## In2PAs [R-3m], silicon substitutional on arsenic (SiAs), 25% Si doping
r2SCAN results
lattice constant a: 3.926 Å
lattice constant c: 19.63 Å
mean distance from the doped site to its 6 nearest neighbours: 2.845 Å
change in volume per atom: -0.166 %

## sinoite (Si2N2O), carbon substitutional on nitrogen (CN), 1 out of 12
PBEsol results
lattice constant a: 8.938 Å
lattice constant b: 5.549 Å
lattice constant c: 4.904 Å
mean distance from the doped site to its 3 nearest neighbours: 1.812 Å
change in volume per atom: 1.437 %

## anhydrite (CaSO4) [Cmcm]
r2SCAN results
lattice constant a: 6.998 Å
lattice constant b: 6.209 Å
lattice constant c: 7.009 Å
density: 2.969 g/cm³
mean distance to the nearest neighbour: 1.621 Å
shortest distance between two atoms: 1.475 Å
experimental value: a = 6.992, b = 6.241, c = 7 Å (diffraction, on the paper's own axes), density 3 g/cm³ (anhydrite)

## W3S4Se2 [P3m1], bromine substitutional on sulfur (BrS) (site 2 of 4), 1 out of 16
PBE+D3(BJ) results
lattice constant a: 3.199 Å
lattice constant c: 18.56 Å
mean distance from the doped site to its 3 nearest neighbours: 2.641 Å
change in volume per atom: 0.681 %

## YB2, (11-20) surface slab, thickness ≈ 10 Å
PBEsol results
lattice constant a: 3.821 Å
lattice constant b: 5.671 Å
mean distance to the nearest neighbour: 2.047 Å
height between the outermost atoms: 8.486 Å

## HfTi2N3 [P-3m1], zirconium substitutional on hafnium (ZrHf), 25% Zr doping
PBEsol results
lattice constant a: 3.056 Å
lattice constant c: 14.91 Å
mean distance from the doped site to its 6 nearest neighbours: 2.240 Å
change in volume per atom: 0.323 %

## AgCuAl [P3m1]
PBEsol results
lattice constant a: 2.812 Å
lattice constant c: 6.394 Å
density: 7.524 g/cm³
mean distance to the nearest neighbour: 2.602 Å
shortest distance between two atoms: 2.542 Å

## WMoTe4 [P-6m2]
PBE+D3(BJ) results
lattice constant a: 3.498 Å
lattice constant c: 13.71 Å

## In4Sb3N [P-43m]
r2SCAN results
lattice constant a: 6.161 Å
density: 5.954 g/cm³
mean distance to the nearest neighbour: 2.477 Å
mean distance from In to its nearest neighbour: 2.267 Å

## Rb2Pd3Se4 [Fddd]
r2SCAN results
lattice constant a: 6.402 Å
lattice constant b: 11.17 Å
lattice constant c: 27.60 Å
experimental value: a = 6.353, b = 11.076, c = 27.092 Å (powder X-ray diffraction, on the paper's own axes)

## Zr2TiPtSi4 [Pm], arsenic substitutional on silicon (AsSi) (site 2 of 4), -2% biaxial strain in the (001) plane (indexed on the ordered cell), 12.5% As doping
PBEsol results
lattice constant a: 4.974 Å
lattice constant b: 3.655 Å
lattice constant c: 7.212 Å
mean distance from the doped site to its 9 nearest neighbours: 2.801 Å
change in volume per atom: 2.151 %

## WCuAl4 [Cmme]
PBEsol results
lattice constant a: 5.221 Å
lattice constant b: 8.802 Å
lattice constant c: 8.573 Å
density: 5.990 g/cm³
mean distance to the nearest neighbour: 2.573 Å
shortest distance between two atoms: 2.529 Å